Simulation summary

AgNiO2 (P63/mmc) was studied in GGA-PBE, where its atomic volume equals 11.7 Å3/atom. When AgNiO2 (R-3m) is measured, the volume is 11.45 Å³/atom (diffraction).
Within r²SCAN, monoclinic Sn2Ge3Si3 (Pm, no. 6) (under biaxial strain of -1.2% in the (001) plane) is found to have a distance from tin to the furthest atom in its first coordination sphere of 2.633 Å and a strain perpendicular to the (001) plane of 0.503 %.